compound & space group & case & theory & remark & result & experimental value \\
\hline
NiPtSi2Ti2 & R3m, no. 160 & - & DFT-r2SCAN & - & length of lattice vector a 4.040 angstrom; lattice parameter c 19.82 angstrom; volumetric mass density 7.213 g cm⁻³; mean nearest-neighbour (NN) spacing 2.426 angstrom; shortest Pt–neighbor distance in the first coordination shell 2.504 angstrom; maximum distance from Pt to its first-shell neighbors 2.552 angstrom & - \\
CTe2 & Pnma, no. 62 & - & HSE06+D3 & doubtful: two programs disagree under rVV10 & length of lattice vector a 9.362 angstrom & - \\
AlIn3ScTe6Y & C2, no. 5 & C2 order with 53% unlike pairs & DFT-r2SCAN & - & length of lattice vector a 7.813 angstrom; b-axis length 13.47 angstrom; lattice parameter c 7.642 angstrom; volumetric mass density 5.661 g cm⁻³; mean nearest-neighbour (NN) spacing 2.958 angstrom & - \\
Co4FeNi12Pt & P-1, no. 2 & - & DFT-PBEsol & - & length of lattice vector a 4.300 angstrom; b-axis length 6.551 angstrom; lattice parameter c 7.421 angstrom; volumetric mass density 10.22 g cm⁻³; mean nearest-neighbour (NN) spacing 2.430 angstrom; shortest Ni–neighbor distance in the first coordination shell 2.414 angstrom & - \\
C23H25NO4 & P-1, no. 2 & at 2 GPa & HSE06+D3 & - & length of lattice vector a 9.095 angstrom; b-axis length 9.907 angstrom; lattice parameter c 10.73 angstrom; volumetric mass density 1.439 g cm⁻³; mean nearest-neighbour (NN) spacing 1.144 angstrom; shortest N–neighbor distance in the first coordination shell 1.027 angstrom & - \\
CuFeGa2 & P4/mmm, no. 123 & - & DFT-PBEsol & - & length of lattice vector a 3.937 angstrom; lattice parameter c 3.210 angstrom; volumetric mass density 8.639 g cm⁻³; mean nearest-neighbour (NN) spacing 2.540 angstrom; shortest Fe–neighbor distance in the first coordination shell 2.540 angstrom; maximum distance from Fe to its first-shell neighbors 2.784 angstrom & - \\
orthorhombic CKNS & - & - & DFT-PBEsol & - & length of lattice vector a 6.661 angstrom; b-axis length 6.570 angstrom; lattice parameter c 7.495 angstrom; volumetric mass density 1.968 g cm⁻³; mean nearest-neighbour (NN) spacing 1.734 angstrom & a = 6.66, b = 6.635, c = 7.58 Å (diffraction, on the paper's own axes), density = 1.886 g/cm³ (printed as relative density) \\
Co2IrNi & I4/mmm, no. 139 & - & DFT-r2SCAN & doubtful: a missing or small moment may come from starting with too little spin, or none & length of lattice vector a 3.543 angstrom; lattice parameter c 7.138 angstrom; volumetric mass density 13.67 g cm⁻³; mean nearest-neighbour (NN) spacing 2.505 angstrom & - \\
IrRu3 & P3m1, no. 156 & -1.2% biaxial strain in the (0001) plane & DFT-PBEsol & - & length of lattice vector a 2.668 angstrom; lattice parameter c 25.83 angstrom; volumetric mass density 15.50 g cm⁻³; mean nearest-neighbour (NN) spacing 2.629 angstrom; shortest Ru–neighbor distance in the first coordination shell 2.596 angstrom; maximum distance from Ru to its first-shell neighbors 2.683 angstrom & - \\
CSi4Sn & P3m1, no. 156 & -2% biaxial strain in the (0001) plane & r2SCAN+rVV10 & - & length of lattice vector a 3.336 angstrom; lattice parameter c 21.80 angstrom; volumetric mass density 3.844 g cm⁻³; mean nearest-neighbour (NN) spacing 2.166 angstrom; shortest Sn–neighbor distance in the first coordination shell 2.338 angstrom; maximum distance from Sn to its first-shell neighbors 2.651 angstrom & - \\
scheelite-type BaO4W & I4_1/a, no. 88 & started as I41/a & DFT-r2SCAN & - & length of lattice vector a 5.653 angstrom; lattice parameter c 12.66 angstrom; volumetric mass density 6.322 g cm⁻³; mean nearest-neighbour (NN) spacing 1.952 angstrom; minimum distance from W to any other atom 1.794 angstrom & a = 5.604, c = 12.708 Å (X-ray powder diffraction), density = 6.4 g/cm³ (tetragonal) \\
C3GeSi6 & R3m, no. 160 & at 1.5 GPa & r2SCAN+rVV10 & doubtful: the cell's symmetry or starting geometry may have kept it from a lower structure & length of lattice vector a 3.050 angstrom; lattice parameter c 51.01 angstrom; volumetric mass density 3.360 g cm⁻³; mean nearest-neighbour (NN) spacing 1.983 angstrom; shortest Ge–neighbor distance in the first coordination shell 2.146 angstrom; maximum distance from Ge to its first-shell neighbors 2.146 angstrom & - \\
AuCu5Sn2 & Amm2, no. 38 & -0.75% biaxial strain in the (001) plane & DFT-r2SCAN & - & length of lattice vector a 4.258 angstrom; b-axis length 5.679 angstrom; lattice parameter c 9.912 angstrom; volumetric mass density 10.42 g cm⁻³; mean nearest-neighbour (NN) spacing 2.638 angstrom; shortest Sn–neighbor distance in the first coordination shell 2.695 angstrom & - \\
AuMg2Mn2Ru & P6_222, no. 180 & - & DFT-PBE & - & length of lattice vector a 5.317 angstrom; lattice parameter c 13.23 angstrom & - \\
NaFeP & P4/nmm & at 1.5 GPa & DFT-r2SCAN & - & length of lattice vector a 3.753 angstrom; lattice parameter c 6.527 angstrom; volumetric mass density 3.967 g cm⁻³; mean nearest-neighbour (NN) spacing 2.430 angstrom; shortest Na–neighbor distance in the first coordination shell 2.899 angstrom; maximum distance from Na to its first-shell neighbors 3.753 angstrom & - \\
kesterite-type Cu2GeS4Zn & - & -1% uniaxial strain along [110] & DFT-r2SCAN & - & length of lattice vector a 5.280 angstrom; lattice parameter c 10.59 angstrom; volumetric mass density 4.428 g cm⁻³; mean nearest-neighbour (NN) spacing 2.269 angstrom; shortest Cu–neighbor distance in the first coordination shell 2.278 angstrom; maximum distance from Cu to its first-shell neighbors 2.301 angstrom & unstrained Cu2GeS4Zn (I-4): a = 5.342, c = 10.51 Å (X-ray diffraction); unstrained Cu2GeS4Zn (orthorhombic, Pmn21): density = 4.35 g/cm³ \\
AsGaIn2P2 & Immm, no. 71 & at 5 GPa & DFT-r2SCAN & - & length of lattice vector a 3.728 angstrom; b-axis length 5.344 angstrom; lattice parameter c 11.49 angstrom; volumetric mass density 6.327 g cm⁻³; mean nearest-neighbour (NN) spacing 2.623 angstrom; shortest In–neighbor distance in the first coordination shell 2.687 angstrom & - \\
Y2Mn3RuSi4 & P-4m2 & - & DFT-PBEsol & - & length of lattice vector a 3.897 angstrom; lattice parameter c 10.18 angstrom; volumetric mass density 5.970 g cm⁻³; mean nearest-neighbour (NN) spacing 2.484 angstrom & - \\
FeRu2V5 & I4/mmm, no. 139 & - & DFT-r2SCAN & - & length of lattice vector a 4.157 angstrom; lattice parameter c 11.82 angstrom; volumetric mass density 8.334 g cm⁻³; mean nearest-neighbour (NN) spacing 2.528 angstrom; shortest V–neighbor distance in the first coordination shell 2.514 angstrom; maximum distance from V to its first-shell neighbors 3.085 angstrom & - \\
schneiderhöhnite (As5Fe4O13) & - & - & DFT-r2SCAN & not the ground state & length of lattice vector a 9.009 angstrom; b-axis length 9.090 angstrom; lattice parameter c 9.148 angstrom; volumetric mass density 4.507 g cm⁻³; mean nearest-neighbour (NN) spacing 1.814 angstrom & a = 8.924 Å (crystal structure refinement, on the paper's own axes), density = 4.3 g/cm³ (schneiderhöhnite, measured specific gravity) \\
AlCu3Ti & Cmcm, no. 63 & - & DFT-r2SCAN & - & length of lattice vector a 4.187 angstrom; b-axis length 14.72 angstrom; lattice parameter c 4.213 angstrom; volumetric mass density 6.792 g cm⁻³; mean nearest-neighbour (NN) spacing 2.526 angstrom & - \\
Br2GaI & C2/m, no. 12 & at 2 GPa & r2SCAN+D3(BJ) & - & length of lattice vector a 12.10 angstrom; b-axis length 7.152 angstrom; lattice parameter c 7.251 angstrom; volumetric mass density 4.561 g cm⁻³; mean nearest-neighbour (NN) spacing 2.360 angstrom; shortest Ga–neighbor distance in the first coordination shell 2.265 angstrom & - \\
NbS2 & R-3m, no. 166 & +2.4% biaxial strain in the (0001) plane & r2SCAN+D3(BJ) & - & length of lattice vector a 3.451 angstrom; lattice parameter c 17.95 angstrom; volumetric mass density 4.225 g cm⁻³; mean nearest-neighbour (NN) spacing 2.488 angstrom; shortest S–neighbor distance in the first coordination shell 2.488 angstrom; maximum distance from S to its first-shell neighbors 2.488 angstrom & unstrained NbS2 (phase not stated): density = 4.4 g/cm³ \\
CrNa2O4Sc & P2/m, no. 10 & - & DFT-r2SCAN & - & length of lattice vector a 5.289 angstrom; b-axis length 3.081 angstrom; lattice parameter c 5.640 angstrom; volumetric mass density 3.942 g cm⁻³; mean nearest-neighbour (NN) spacing 2.135 angstrom; lattice parameter β (conventional cell) 108.5 ° & - \\
AlLu2O6Sc & C2/m, no. 12 & +3% uniaxial strain along [010] & DFT-r2SCAN & - & length of lattice vector a 9.239 angstrom; b-axis length 5.526 angstrom; lattice parameter c 5.268 angstrom; volumetric mass density 7.647 g cm⁻³; mean nearest-neighbour (NN) spacing 1.981 angstrom; shortest Lu–neighbor distance in the first coordination shell 2.154 angstrom & - \\
GeHfRu & P-62m, no. 189 & - & DFT-r2SCAN & - & length of lattice vector a 6.712 angstrom; lattice parameter c 3.733 angstrom; volumetric mass density 12.05 g cm⁻³; mean nearest-neighbour (NN) spacing 2.598 angstrom; minimum distance from Ru to any other atom 2.491 angstrom & a = 6.715, c = 3.726 Å \\
Pb2SnS2Te & P-3m1 & - & DFT-r2SCAN & - & length of lattice vector a 4.319 angstrom; lattice parameter c 10.56 angstrom; volumetric mass density 7.055 g cm⁻³; mean nearest-neighbour (NN) spacing 3.012 angstrom & - \\
C2H2Cl4 & P2_1/c, no. 14 & at 1 GPa & r2SCAN+D3(BJ) & - & length of lattice vector a 8.579 angstrom; b-axis length 10.24 angstrom; lattice parameter c 11.99 angstrom; volumetric mass density 2.118 g cm⁻³; mean nearest-neighbour (NN) spacing 1.430 angstrom; shortest C–neighbor distance in the first coordination shell 1.088 angstrom & - \\
BaO12Sc2Te4 & P-1, no. 2 & -1.2% uniaxial strain along [100] & DFT-r2SCAN & - & length of lattice vector a 5.574 angstrom; b-axis length 7.232 angstrom; lattice parameter c 8.018 angstrom; volumetric mass density 4.801 g cm⁻³; mean nearest-neighbour (NN) spacing 1.930 angstrom; shortest Sc–neighbor distance in the first coordination shell 2.066 angstrom & - \\
Al4As4InSb & I-4m2, no. 119 & - & DFT-HSE06 & - & length of lattice vector a 4.141 angstrom; lattice parameter c 29.30 angstrom; volumetric mass density 4.258 g cm⁻³; mean nearest-neighbour (NN) spacing 2.509 angstrom; shortest In–neighbor distance in the first coordination shell 2.617 angstrom; maximum distance from In to its first-shell neighbors 2.617 angstrom & - \\
Ba3O6W & Fm-3m, no. 225 & - & DFT-HSE06 & - & length of lattice vector a 8.837 angstrom; volumetric mass density 6.658 g cm⁻³; mean nearest-neighbour (NN) spacing 2.220 angstrom; shortest W–neighbor distance in the first coordination shell 1.917 angstrom; maximum distance from W to its first-shell neighbors 1.917 angstrom & - \\
Co4Ge6Hf & I-42m, no. 121 & +0.5% uniaxial strain along [110] & DFT-r2SCAN & - & length of lattice vector a 6.143 angstrom; lattice parameter c 8.520 angstrom; volumetric mass density 8.781 g cm⁻³; mean nearest-neighbour (NN) spacing 2.338 angstrom; shortest Hf–neighbor distance in the first coordination shell 2.777 angstrom; maximum distance from Hf to its first-shell neighbors 3.456 angstrom & - \\